{"compound": "Pd₂AuCu₃", "space_group": "P4/mmm, tetragonal", "system": "point defect Fe_Pd, 1 out of 8", "method": "DFT-r2SCAN", "length of lattice vector a [Å]": 3.061, "unit-cell parameter c [Å]": 8.683, "average distance from the dopant site to its 14 nearest neighbors [Å]": 2.741, "relative variation of the volume per atom [%]": -0.431}
{"compound": "Ca₂NCl", "space_group": "P6₃/mmc, hexagonal", "method": "DFT-r2SCAN", "length of lattice vector a [Å]": 3.641, "unit-cell parameter c [Å]": 13.22}
{"compound": "CoNiZn₂", "space_group": "Fm3̄m, cubic", "system": "point defect Pd_Ni, 1 out of 8", "method": "DFT-r2SCAN", "length of lattice vector a [Å]": 5.715, "average distance from the dopant site to its 8 nearest neighbors [Å]": 2.528, "relative variation of the volume per atom [%]": 1.435}
{"compound": "A15 V₃Ge", "space_group": "Pm3̄n, cubic", "system": "point defect Nb_Ge, 1 out of 8", "method": "DFT-r2SCAN", "length of lattice vector a [Å]": 4.751, "average distance from the dopant site to its 12 nearest neighbors [Å]": 2.696, "relative variation of the volume per atom [%]": 0.987}
{"compound": "InGaAl₃Sb₅", "space_group": "Cm, monoclinic", "method": "DFT-HSE06", "length of lattice vector a [Å]": 22.92, "b [Å]": 4.408, "unit-cell parameter c [Å]": 6.234, "D_calc [g/cm^3]": 4.790, "mean nearest-neighbour distance [Å]": 2.680, "β (conventional cell) [°]": 105.8}
{"compound": "Ti8C5", "space_group": "R-3m", "method": "DFT-r2SCAN", "length of lattice vector a [Å]": 6.121, "unit-cell parameter c [Å]": 14.85, "observed": "a = 6.115, c = 14.9 Å (trigonal ordered)"}
{"compound": "AgCu2SbSe4", "space_group": "I-42m", "system": "Hg substituting for Ag, 1 in 4", "method": "DFT-r2SCAN", "length of lattice vector a [Å]": 5.859, "unit-cell parameter c [Å]": 11.40, "average distance from the dopant site to its 4 nearest neighbors [Å]": 2.689, "relative variation of the volume per atom [%]": 1.293}
{"compound": "WPt", "space_group": "Amm2, orthorhombic", "method": "DFT-r2SCAN", "length of lattice vector a [Å]": 4.488, "b [Å]": 8.471, "unit-cell parameter c [Å]": 4.845}
{"compound": "Sr2HgPBi", "space_group": "P-1", "method": "DFT-r2SCAN", "length of lattice vector a [Å]": 4.587, "b [Å]": 7.971, "unit-cell parameter c [Å]": 9.425}
{"compound": "La4AgZn3", "space_group": "P4/mmm", "system": "Mg substituting for Ag, 1 in 4", "method": "DFT-r2SCAN", "length of lattice vector a [Å]": 3.784, "unit-cell parameter c [Å]": 15.00, "average distance from the dopant site to its 8 nearest neighbors [Å]": 3.434, "relative variation of the volume per atom [%]": 0.170}
{"compound": "Rb₂RhF₆", "space_group": "P3̄m1, trigonal", "system": "point defect Sr_Rb, 1 out of 6", "method": "DFT-r2SCAN", "length of lattice vector a [Å]": 5.829, "unit-cell parameter c [Å]": 4.702, "average distance from the dopant site to its 12 nearest neighbors [Å]": 2.797, "relative variation of the volume per atom [%]": -4.443}
{"compound": "Au₂Ag₈Zn", "space_group": "C2/m, monoclinic", "method": "DFT-r2SCAN", "length of lattice vector a [Å]": 14.76, "b [Å]": 4.074, "unit-cell parameter c [Å]": 6.467, "D_calc [g/cm^3]": 11.71, "mean nearest-neighbour distance [Å]": 2.856, "β (conventional cell) [°]": 105.3}
{"compound": "Ruddlesden–Popper Sr₃V₂O₇", "space_group": "I4/mmm, tetragonal", "method": "DFT-r2SCAN", "length of lattice vector a [Å]": 3.809, "unit-cell parameter c [Å]": 20.28, "observed": "a = 3.839, c = 20.262 Å (single crystal, single-crystal diffraction)"}
{"compound": "Pd₁₃In₃", "space_group": "Amm2, orthorhombic", "method": "DFT-r2SCAN", "length of lattice vector a [Å]": 8.145, "b [Å]": 7.598, "unit-cell parameter c [Å]": 8.144}
{"compound": "I", "space_group": "C2", "system": "Se substituting for I (site 3 of 4), 1 in 24", "method": "rVV10", "length of lattice vector a [Å]": 7.679, "b [Å]": 4.476, "unit-cell parameter c [Å]": 14.73, "average distance from the dopant site to its 2 nearest neighbors [Å]": 2.759, "relative variation of the volume per atom [%]": -1.089}
{"compound": "YNiO3", "space_group": "Pnma", "method": "DFT-r2SCAN", "length of lattice vector a [Å]": 5.492, "b [Å]": 7.396, "unit-cell parameter c [Å]": 5.168, "D_calc [g/cm^3]": 6.189, "mean nearest-neighbour distance [Å]": 1.995, "minimum interatomic distance [Å]": 1.922}
{"compound": "Zr₅TiC₆", "space_group": "P1̄, triclinic", "method": "DFT-r2SCAN", "length of lattice vector a [Å]": 3.294, "b [Å]": 6.584, "unit-cell parameter c [Å]": 7.361}
{"compound": "MgBeSi₂P₄", "space_group": "I4̄, tetragonal", "method": "DFT-r2SCAN", "length of lattice vector a [Å]": 5.367, "unit-cell parameter c [Å]": 10.40}
{"compound": "In6O", "space_group": "R-3m", "system": "F substituting for O, 1 in 4", "method": "DFT-r2SCAN", "length of lattice vector a [Å]": 8.275, "unit-cell parameter c [Å]": 21.36, "average distance from the dopant site to its 3 nearest neighbors [Å]": 2.376, "relative variation of the volume per atom [%]": -1.358}
{"compound": "Ta₂NbB₆", "space_group": "P3̄1m, trigonal", "system": "point defect Zr_Ta, 1 out of 6", "method": "DFT-r2SCAN", "length of lattice vector a [Å]": 5.371, "unit-cell parameter c [Å]": 3.339, "average distance from the dopant site to its 12 nearest neighbors [Å]": 2.461, "relative variation of the volume per atom [%]": 1.250}
{"compound": "Pt₃Pd₂Ga", "space_group": "C2/m, monoclinic", "method": "DFT-r2SCAN", "length of lattice vector a [Å]": 4.861, "b [Å]": 8.439, "unit-cell parameter c [Å]": 8.913, "D_calc [g/cm^3]": 16.03, "mean nearest-neighbour distance [Å]": 2.676, "β (conventional cell) [°]": 100.5}
{"compound": "InAl₃P₄", "space_group": "Pm, monoclinic", "system": "point defect B_Al (site 2 of 3), 1 out of 12", "method": "DFT-r2SCAN", "length of lattice vector a [Å]": 6.400, "b [Å]": 3.886, "unit-cell parameter c [Å]": 6.770, "average distance from the dopant site to its 4 nearest neighbors [Å]": 2.058, "relative variation of the volume per atom [%]": -3.172}
{"compound": "Sb2AsS2", "space_group": "C2/m", "system": "Bi substituting for As, 1 in 6", "method": "r2SCAN+D3(BJ)", "length of lattice vector a [Å]": 11.01, "b [Å]": 3.973, "unit-cell parameter c [Å]": 12.66, "average distance from the dopant site to its 3 nearest neighbors [Å]": 2.858, "relative variation of the volume per atom [%]": 2.528}
{"compound": "SrBe₂PAs", "space_group": "I4mm, tetragonal", "method": "DFT-r2SCAN", "length of lattice vector a [Å]": 3.736, "unit-cell parameter c [Å]": 12.69, "D_calc [g/cm^3]": 3.967, "mean nearest-neighbour distance [Å]": 2.453, "minimum interatomic distance [Å]": 2.245}
{"compound": "NbWMo₁₄", "space_group": "P4/mmm, tetragonal", "method": "DFT-r2SCAN", "length of lattice vector a [Å]": 6.318, "unit-cell parameter c [Å]": 6.319}
{"compound": "Pd₈AgZn₂", "space_group": "C2/m, monoclinic", "method": "DFT-r2SCAN", "length of lattice vector a [Å]": 13.78, "b [Å]": 3.961, "unit-cell parameter c [Å]": 6.299}
{"compound": "chalcopyrite CdSiAs₂", "method": "DFT-r2SCAN", "length of lattice vector a [Å]": 5.926, "unit-cell parameter c [Å]": 10.93, "observed": "a = 5.884, c = 10.882 Å (chalcopyrite, 298 K)"}
{"compound": "AgP₂BiSe₆", "space_group": "R3̄, rhombohedral", "method": "r2SCAN+D3(BJ)", "length of lattice vector a [Å]": 6.660, "unit-cell parameter c [Å]": 39.90, "D_calc [g/cm^3]": 5.542, "mean nearest-neighbour distance [Å]": 2.323, "average spacing between adjacent layers [Å]": 6.650, "observed": "a = 6.652, c = 39.615 Å (293 K, diffraction)"}
{"compound": "AgBC₄N₄", "space_group": "P4̄3m, cubic", "system": "point defect Zn_Ag, 25% Zn-doped", "method": "DFT-r2SCAN", "length of lattice vector a [Å]": 5.657, "average distance from the dopant site to its 4 nearest neighbors [Å]": 1.950, "relative variation of the volume per atom [%]": -4.488}
{"compound": "Cd₇S₅Se₂", "space_group": "I4̄m2, tetragonal", "method": "DFT-r2SCAN", "length of lattice vector a [Å]": 4.210, "unit-cell parameter c [Å]": 41.60}
{"compound": "β-CuCNS", "space_group": "P6₃mc, hexagonal", "system": "point defect Co_Cu, 1 out of 8", "method": "DFT-r2SCAN", "length of lattice vector a [Å]": 3.766, "unit-cell parameter c [Å]": 10.96, "mean distance between the dopant and the closest atom [Å]": 1.889, "relative variation of the volume per atom [%]": -0.739}
{"compound": "Mn₂FeMoO₆", "space_group": "R3, rhombohedral", "system": "point defect Cl_O (site 1 of 2), 1 out of 24", "method": "DFT-PBEsol", "remark": "doubtful", "length of lattice vector a [Å]": 5.051, "unit-cell parameter c [Å]": 14.27, "average distance from the dopant site to its 4 nearest neighbors [Å]": 2.363, "relative variation of the volume per atom [%]": 4.235}